First-principles data

indium sulfide InS [Pnnm, #58], temp. 300 K by r²SCAN → lattice thermal conductivity (a) 3.2 W/(m K), lattice thermal conductivity (b) 6.6 W/(m K), lattice thermal conductivity (c) 9.4 W/(m K)
barium platinum sulfide Ba3PtS2 [Immm, #71], temp. 300 K by r2SCAN+rVV10 → lattice thermal conductivity (a) 3.5 W/(m K), lattice thermal conductivity (b) 4.4 W/(m K), lattice thermal conductivity (c) 3.2 W/(m K)
zinc tungsten oxide ZnWO4 [C2/c, #15], temp. 300 K by r2SCAN+rVV10 → lattice thermal conductivity (a) 9.7 W/(m K), lattice thermal conductivity (b) 1.4 W/(m K), lattice thermal conductivity (c) 9.4 W/(m K) [experiment: ZnWO4 (P2/c): thermal conductivity = 4.76 W/(m K) (along a, 300 K, steady-state longitudinal heat flow), thermal conductivity = 4.54 W/(m K) (along c, 300 K, steady-state longitudinal heat flow)]
strontium vanadium oxide SrVO3 [P-1, #2], temp. 300 K by r2SCAN+U → lattice thermal conductivity 2.6 W/(m K), isotopically pure lattice thermal conductivity 2.7 W/(m K), lattice thermal conductivity in 100 nm grains 2.2 W/(m K), lattice thermal diffusivity 1.2 mm²/s, isochoric heat capacity 2.22 MJ/(m³ K), heat capacity weighted anharmonic linewidth percent of frequency 3.7
W3MoSe8 [P-6m2], at 300 K by r2SCAN+rVV10 → lattice thermal conductivity (a) 54 W/(m K), lattice thermal conductivity (b) 54 W/(m K), lattice thermal conductivity (c) 1.4 W/(m K)
europium hafnium sulfide EuHfS3 [Pnma, #62], temp. 600 K by r²SCAN → lattice thermal conductivity (a) 1.4 W/(m K), lattice thermal conductivity (b) 1.2 W/(m K), lattice thermal conductivity (c) 1.1 W/(m K)
lithium chromium tungsten oxide LiCrW2O8 [C2/c, #15], temp. 600 K by r2SCAN+U → lattice thermal conductivity (a) 2.5 W/(m K), lattice thermal conductivity (b) 2.1 W/(m K), lattice thermal conductivity (c) 3.8 W/(m K)
alpha′-AlH3, temp. 600 K by r²SCAN → lattice thermal conductivity 15 W/(m K), isotopically pure lattice thermal conductivity 15 W/(m K), lattice thermal conductivity in 100 nm grains 11 W/(m K), lattice thermal diffusivity 5.1 mm²/s, isochoric heat capacity 2.84 MJ/(m³ K), heat capacity weighted anharmonic linewidth percent of frequency 3.6